Computed values

Al2STe2 in Imm2, #44
functional: HSE06
theoretical Eg: 3.29 eV

K2CdSiTe4 in I-42m, #121
functional: HSE06
theoretical Eg: 1.83 eV

HgMg3S4 in P-4m2, #115
functional: LDA
theoretical Eg: 1.81 eV

Cs2CaMgBi2 in P-4m2, #115
functional: mTASK
theoretical Eg: 2.66 eV

La3Zn3SiGe2 in R32, #155
functional: HSEsol
theoretical Eg: 0.00 eV

CsPbCl3 in Pm-3m, #221, same cell size and shape as CsYbCl3
functional: M06-SX
theoretical Eg: 2.16 eV

β-HgS
functional: v2-sregTM
theoretical Eg: 0.00 eV
experiment: HgS (F-43m): optical gap 0.54 eV (film, absorption edge from transmission and reflection)

LiMoOsAl in F-43m, #216, biaxially strained by +2.4% in the (001) plane
functional: r2SCAN
theoretical Eg: 0.00 eV

LiNO3 in R-3c
functional: HSE06
theoretical Eg: 5.24 eV

CsH2I in Pmmn, #59
functional: PBEsol0
theoretical Eg: 6.07 eV

W2SnS3Se3 in Cm, #8, biaxially strained by -1.6% in the (001) plane
functional: optB88-vdW
theoretical Eg: 0.46 eV

ZnSc2InN in P4/mmm, #123
functional: HSE06
theoretical Eg: 0.00 eV